| formula | symmetry | case | functional | remark | result | lab value |
|---|---|---|---|---|---|---|
| Cs1 Cu1 S4 | P2_12_12_1 | - | a fit to the RPA's screening (on r2SCAN's bands) | - | inverse range of the screening 1.20 Å⁻¹ | - |
| BiSb3Te3 | R-3m | neutral Te vacancy | r2SCAN+D4 | - | change of the net moment by a vacancy 0.00 μB | - |
| Ba1 Li1 Mg11 | C2/m | - | r2SCAN+rVV10 | - | shear modulus 20 GPa; Young's modulus 50 GPa | - |
| Br8 Cs2 Hg2 Ni1 | C2/m | - | r2SCAN+rVV10 | - | volume 32.5 Å³/atom | - |
| Ir1 La4 Ni3 | Pmm2 | - | LDA | - | shear modulus 19 GPa; Young's modulus 54 GPa | - |
| Cu2 Te3 Y1(20-1) surface | C2/m | - | r2SCAN+rVV10 | - | work function 4.90 eV | - |
| B2 ScIr | Pm-3m | (210) surface | r2SCAN | - | work function 3.58 eV | - |
| Al1 P1 Pd5 | P4/mmm | - | r2SCAN | - | volume 14.7 Å³/atom | - |
| In1 Si2 Y6 | Immm | - | r2SCAN | - | net moment 0.04 μB/atom | - |
| Fe3 Mo6 N2 Ni1(110) surface | P2_1 | - | PET-MAD, on structures that it relaxed and DFT didn't | on the FeNi side of (110), N next to Fe and Mo, H to Mo | barrier to splitting adsorbed NH3 by a learned potential, which relaxed the structures 0.82 eV; transition-state energy for splitting NH3 by a learned potential, which relaxed the structures -0.523 eV | - |
| Cd2 Mg6 O1 | Fm-3m | - | r2SCAN+rVV10 | - | shear modulus 24 GPa; Young's modulus 64 GPa | - |
| B2 TiCo | - | - | r2SCAN+rVV10 | - | bulk modulus 165 GPa | bulk modulus 154 GPa |
| Zr6ZnGa | Pm-3 | (111) surface | r2SCAN | - | work function 3.48 eV | - |
| Mg13 Pt2 | P-1 | compare: mixture | LDA | - | volume in LDA 20.29 Å³ per atom; formation energy in LDA -0.279 eV per atom | - |
| Gd7MnSc8O16 | R-3m | - | HSE06 | - | calculated band gap 0.00 eV | - |
| Ca1 Ga2 Ni3 | P6/mmm | - | r2SCAN+rVV10, Reuss's bound at 300 K | - | Reuss bulk modulus at 300 K by r2SCAN 115.6 GPa | - |
| cubic CuTi2S4 | - | - | r2SCAN+rVV10 | with most of the surface rearranged | elongation of the equilibrium shape 1; flatness of the equilibrium shape 1; mean surface energy of the equilibrium shape 0.807 J/m²; formation energy of a 5 nm particle -1.260 eV per atom; sphericity of the equilibrium shape 0.92 | - |
| C1 N2 Rb2 | C2/m | - | r2SCAN | - | calculated band gap 3.46 eV | - |
| Ca1 K2 O4 Pb1 | P2/m | - | r2SCAN+rVV10 | - | shear modulus 47 GPa; Young's modulus 119 GPa | - |
| double perovskite Sr2YTaO6 | - | - | HSE06 | - | calculated least direct gap 5.56 eV | optical gap 4.7 eV (at room temperature, from the onset of optical absorption) |
| rutile MgF2 | P42/mnm | - | r2SCAN+rVV10 | - | energy of formation -3.87 eV/atom | formation enthalpy -1124.2 kJ/mol (sellaite, 298.15 K) |
| Ho1 O7 P2 Rb1(110) surface | P2_1/c | - | r2SCAN+rVV10 | perhaps lowered by a distortion | surface energy 0.62 J/m2 | - |
| Hf2 O1 Zr2(0001) surface | P-3m1 | - | r2SCAN+rVV10 | - | work function 4.14 eV | - |
| BaErAgS3 | C2/m | - | r2SCAN | - | bulk modulus 63 GPa | - |
| Ir1 Mg1 Nd4(311) surface | F-43m | - | r2SCAN | - | surface energy 1.02 J/m2 | - |
| As2 Ba1 S4 | Cc | - | HSEsol | - | calculated least direct gap 2.86 eV; calculated band gap with spin-orbit coupling 2.74 eV; density 3.73 g/cm³; energy above competing phases 49 meV/atom | - |
| B1 Ba1 F2 Ga1 O3 | P6_3/m | - | r2SCAN | - | density 5.07 g/cm³; energy above competing phases -21 meV/atom; cohesive energy 5.69 eV/atom | - |
| Ga3 N5 Sr3 | P-1 | - | G0W0 from r2SCAN (with r2SCAN's spin-orbit coupling added) | - | calculated least direct gap by G0W0 with spin-orbit coupling 2.76 eV; calculated excess of the least direct gap over the band gap by G0W0 with spin-orbit coupling 0.00 eV | - |
| Bi2 Ga1 La1 | P6/mmm | - | r2SCAN+rVV10 | - | energy of formation -0.69 eV/atom | - |
| Co2 Fe13 | C2/m | - | r2SCAN | - | energy of formation -0.07 eV/atom | - |
| wurtzite-stannite Ag2HgSnS4(010) surface | - | - | r2SCAN+rVV10 | - | semilocal electron affinity 5.17 eV; semilocal ionisation energy 5.60 eV | - |
| Ga5 Ti2 Zr1(116) surface | I4/mmm | - | r2SCAN+rVV10 | - | surface energy 1.74 J/m2 | - |